First-principles data

Compound & Space group & System & lab value & Functional & Remark & Highest Γ-point phonon frequency [cm⁻¹] \\
\hline
zinc-blende BP & F$\bar{4}$3m & - & highest zone-centre phonon 794 cm⁻¹ (zinc blende, 300 K, Raman scattering) & DFT (PBEsol) & without LO-TO splitting & 810 \\
Ta$_2$NbN$_3$ & P$\bar{6}$ & - & - & r2SCAN meta-GGA & without LO-TO splitting & 682 \\
K$_2$PtBr$_4$ & P4/mmm & - & highest zone-centre phonon 232 cm⁻¹ (vibrational spectroscopy) & DFT (PBEsol) & without LO-TO splitting & 236 \\
CuRu$_3$Al$_2$ & P$\bar{3}$m1 & - & - & PET-OMAD-S (machine-learned potential) & without LO-TO splitting & 342 \\
ilmenite-type CdSnO$_3$ & - & - & - & DFT (PBEsol) & without LO-TO splitting & 596 \\
cubic Laves phase LaNi$_2$ & - & - & - & PET-OMAD-S (machine-learned potential) & without LO-TO splitting & 231 \\
Ruddlesden-Popper Ba$_2$SnO$_4$ & I4/mmm & +1.6% uniaxial strain along [001] & - & DFT (PBEsol) & without LO-TO splitting & 621 \\
zinc-blende ZnSe & F-43m & +2.4% biaxial strain in the (001) plane & unstrained ZnSe (zinc blende, F-43m): highest zone-centre phonon 205 cm⁻¹ (powder, 300 K, Raman scattering) & DFT (PBE) & without LO-TO splitting & 206 \\
GaAlN2 & P4/mmm & -2% uniaxial strain along [001] & - & DFT (PBEsol) & without LO-TO splitting & 684 \\
zinc-blende GaAs & F-43m & at 2 GPa & GaAs (F-43m) at ambient pressure: highest zone-centre phonon 269.1 cm⁻¹ (polycrystal, 295 K, micro-Raman) & DFT (PBEsol) & without LO-TO splitting & 277 \\
Ru$_2$CuAl & I$\bar{4}$m2 & - & - & r2SCAN meta-GGA & without LO-TO splitting & 298 \\
WMo2 & I4/mmm & - & - & DFT (PBEsol) & without LO-TO splitting & 259 \\
ordered Cd$_{0.5}$Hg$_{0.5}$Se & P$\bar{4}$m2 & - & - & PET-OMAD-S (machine-learned potential) & without LO-TO splitting & 180 \\
KVF$_3$ & Pm$\bar{3}$m & on the lattice of KMgF3 & - & r2SCAN meta-GGA & without LO-TO splitting & 636 \\
Cu$_2$O & Pn$\bar{3}$m & - & highest zone-centre phonon 605 cm⁻¹ (cuprite, single crystal, infrared reflectance with Kramers-Kronig transformation) & DFT (PBEsol) & without LO-TO splitting & 654 \\
HgZn$_2$Se$_2$Te & P3m1 & - & - & DFT (PBEsol) & without LO-TO splitting & 222 \\
fluorite CdF$_2$ & Fm$\bar{3}$m & - & highest zone-centre phonon 315 cm⁻¹ (300 K, Raman scattering) & DFT (PBEsol) & without LO-TO splitting & 304 \\
RuPtAgTi & F$\bar{4}$3m & - & - & DFT (PBEsol) & without LO-TO splitting & 200 \\
chernovite (YAsO$_4$) & - & - & highest zone-centre phonon 896 cm⁻¹ (Raman) & PET-OMAD-S (machine-learned potential) & without LO-TO splitting & 851 \\
TiNbRu$_2$ & P4/mmm & - & - & MACE-MPA-0 (machine-learned potential) & without LO-TO splitting & 279 \\
GeSSe & P3m1 & - & - & PBE+D3(BJ) & without LO-TO splitting & 347 \\
ordered In$_{0.5}$Ga$_{0.5}$P & P4/mmm & - & In0.5Ga0.5P (alloy, F-43m): highest zone-centre phonon 372 cm⁻¹ (infrared transmission) & DFT (PBEsol) & without LO-TO splitting & 297 \\
MgGeN$_2$ & P3m1 & -0.8% biaxial strain in the (0001) plane & - & DFT (PBEsol) & without LO-TO splitting & 825 \\
Be & P63/mmc & - & - & r2SCAN meta-GGA & without LO-TO splitting & 706 \\
TaRuCN & P3m1 & - & - & DFT (PBEsol) & without LO-TO splitting & 667 \\
nitratine (NaNO3) & R-3c & at 7.5 GPa & NaNO3 (R-3c): highest zone-centre phonon 1384 cm⁻¹ (powder, film, micro-Raman) & DFT (PBEsol) & without LO-TO splitting & 1465 \\
Ba$_2$ZnWO$_6$ & Fm$\bar{3}$m & at 2 GPa & Ba2ZnWO6 (Fm-3m) at ambient pressure: highest zone-centre phonon 822 cm⁻¹ (powder, Raman) & DFT (PBEsol) & without LO-TO splitting & 822 \\
B$_3$N$_2$P & I$\bar{4}$m2 & - & - & PET-OMAD-S (machine-learned potential) & without LO-TO splitting & 1013 \\
In2AlP3 & P-3m1 & - & - & DFT (PBEsol) & without LO-TO splitting & 274 \\
TiSiO$_4$ & I$\bar{4}$m2 & - & - & rigid-ion Morse (force field) & without LO-TO splitting & 851 \\
NiAl & P4/mmm & on the lattice of TiAl & - & EAM (force field) & without LO-TO splitting & 162 \\
TiH$_2$ & P4$_2$/mnm & - & - & DFT (PBEsol) & without LO-TO splitting & 1783 \\